Within PBEsol+D3, BaMgO$_2$ [P4/nmm] (remark: doubtful: it includes the strain energy of another functional's geometry) is found to have a formation energy of -2.69 eV per atom.
CoIn$_6$ [P4/mmm] was studied in v2-sregTM, where its N(E) within ~0.4 eV of E$_F$ equals 0.618 states/eV per atom.
Within r2SCAN, Se on the Cl site in rubidium hexachlorotechnetate [Fm$\bar{3}$m] (1 in every 24 substituted) is found to have a N(E) within ~0.4 eV of E$_F$ of 0.759 states/eV per atom.
the (110) HfV$_2$WN$_2$ surface [P4mm] (8.7 Å thick layer) was studied in MS1, where its N(E) within ~0.2 eV of E$_F$ equals 0.609 states/eV per atom.
Pb on the Cu site in Ba$_2$AuCuAs$_2$ [P$\bar{6}$m2] (1 in every 4 substituted) was studied in TM, where its N(E) within ~0.4 eV of E$_F$ equals 0.279 states/eV per atom.
Within PET-OMat-S (machine-learned potential), Ti$_3$Sb [Pm$\bar{3}$m] is found to have a formation energy of -0.35 eV per atom.
Within r2SCAN+rVV10, Ir on the vanadium site in B-divanadium pentoxide [C2/c] (1 in every 8 substituted) is found to have a computed largest E$_g$ near the Fermi energy of 0.263 eV and a computed gap between the highest occupied and lowest unoccupied levels of 0.263 eV. In the lab, undoped V2O5 (layered bulk V2O5, Pmmn) shows an optical gap of 2.35 eV (optical measurement from earlier literature).
A neutral Ti-on-Rh antisite in TiRhCo2 [P4/mmm] (32-atom cell, from the pure elements) was studied in rev-vdW-DF2 (remark: doubtful: it includes the strain energy of another functional's geometry), where its ΔE$_f$ equals 0.39 eV.
Within HSE06, the (100) surface of InAlSb2 [P-4m2] (6.7 Å film) is found to have an E$_{vac}$ − E$_{VBM}$ of 5.04 eV.
A neutral La-site vacancy in LaAuS$_2$ [Pbcm] (vs. pure elements, 32 atoms/cell) was studied in PBEsol, where its ΔE$_f$ equals 7.83 eV.
The (010) surface of Cd5S3Se2 [Imm2] (10.5 Å film) was studied in PBEsol+D3(BJ), where its electron affinity equals 4.43 eV.
the (110) CrGeO$_4$ surface [I4$_1$md] (8.8 Å thick layer) was studied in PBEsol, where its N(E) within ~0.2 eV of E$_F$ equals 0.312 states/eV per atom, its spin polarization near E$_F$ equals 100 % and its largest on-site spin moment equals 1.985 Bohr magnetons.
Li$_4$NbFe$_3$O$_{12}$ [P2] was studied in LDA+U (remark: not the ground state), where its largest on-site spin moment equals 2.801 Bohr magnetons.
CsClF$_6$ [R$\bar{3}$] was studied in r2SCAN+D3(BJ)-ATM, where its computed largest E$_g$ near the Fermi energy equals 3.873 eV and its computed gap between the highest occupied and lowest unoccupied levels equals 3.873 eV.
Within SCAN, In on the Zn site in chalcopyrite zinc silicon diarsenide (1 in every 8 substituted) (remark: doubtful: it includes the strain energy of another functional's geometry) is found to have an energy of substitution of 1.34 eV.
Y$_3$CuAl$_3$Si$_2$ [P$\bar{6}$2m] was studied in PBEsol, where its cell volume per atom equals 18.7 Å^3/atom.
NdSbTe [P4/nmm] was studied in MACE-MPA-0 (machine-learned potential), where its formation energy equals -1.20 eV per atom.
Co$_3$Ag$_2$ [P3m1] was studied in EAM (force field), where its elastic constant C$_{44}$ equals 42.85 GPa and its Poisson's ratio (Hill) equals 0.349.
A neutral Al-site vacancy (site 1 of 2) in In$_4$GaAl$_2$As$_7$ [P1] (simulation box of 28 atoms) was studied in mBEEF, where its computed largest E$_g$ near the Fermi energy equals 0.543 eV and its computed gap between the highest occupied and lowest unoccupied levels equals 0.000 eV.
Within rMS-RPBEl, Ir$_2$AuZn$_4$ [Cmmm] is found to have a N(E) within ~0.4 eV of E$_F$ of 0.310 states/eV per atom.
Within HSE06, Au$_5$Zn$_4$Ge [P4/mmm] is found to have a N(E) within ~0.2 eV of E$_F$ of 0.205 states/eV per atom.
Within r2SCAN, the (110) Zr$_4$TiN$_5$ surface [I4/m] (15.1 Å thick layer) is found to have an average nearest-neighbor distance ⟨d$_{NN}$⟩ of 2.178 Å, a film thickness t from the outermost nuclear positions of 14.01 Å and a min. internuclear distance of 2.085 Å.
Within HSE06, a neutral Ag-on-Mg antisite in MgAg$_2$Cu [I$\bar{4}$m2] (simulation box of 36 atoms) is found to have a N(E) within ~0.4 eV of E$_F$ of 0.241 states/eV per atom.
Within HSE06, the (112̄0) surface of RbLi₂AcBi₂ [P3̄m1] (9.8 Å thick) is found to have an electron affinity of 2.51 eV.